Simulation summary

Calculations on RuIr in P4/mmm, tetragonal (in the unit cell of NbIr) with DFT-PBE (remark: without LO-TO splitting) yield a top optical phonon of 92 cm⁻¹.

With DFT-PBEsol, we obtain for zinc-blende ZnSe in F-43m, cubic (remark: without LO-TO splitting) a top optical phonon of 209 cm⁻¹. As measured, it has a highest zone-centre phonon of 205 cm⁻¹ (zinc blende, powder, 300 K, Raman scattering).

With PBE+D3(BJ), we obtain for antifluorite Li2S in Fm-3m, cubic (remark: without LO-TO splitting) a top optical phonon of 421 cm⁻¹. In experiments on it, the highest zone-centre phonon is 373 cm⁻¹ (powder, Raman spectroscopy).

With DFT-PBEsol, we obtain for HfTiN2 in P-6m2, hexagonal (remark: without LO-TO splitting) a top optical phonon of 688 cm⁻¹.

Calculations on alpha-alane (AlH3) (at 3 GPa) with DFT (LDA) (remark: without LO-TO splitting) yield a top optical phonon of 1965 cm⁻¹.

Calculations on Ge3Si in P-4m2, tetragonal with DFT-PBEsol (remark: without LO-TO splitting) yield a top optical phonon of 392 cm⁻¹.

With DFT-PBEsol, we obtain for rock-salt YAs in Fm-3m, cubic (remark: without LO-TO splitting) a top optical phonon of 190 cm⁻¹.

With PET-OMAD-S (machine-learned potential), we obtain for hexagonal ZnTe in P63mc, hexagonal (at 4.5 GPa) (remark: without LO-TO splitting) a top optical phonon of 211 cm⁻¹. In the lab, ZnTe (zinc blende, F-43m) at ambient pressure shows a highest zone-centre phonon of 177 cm⁻¹ (single crystal, 300 K, off-resonance Raman).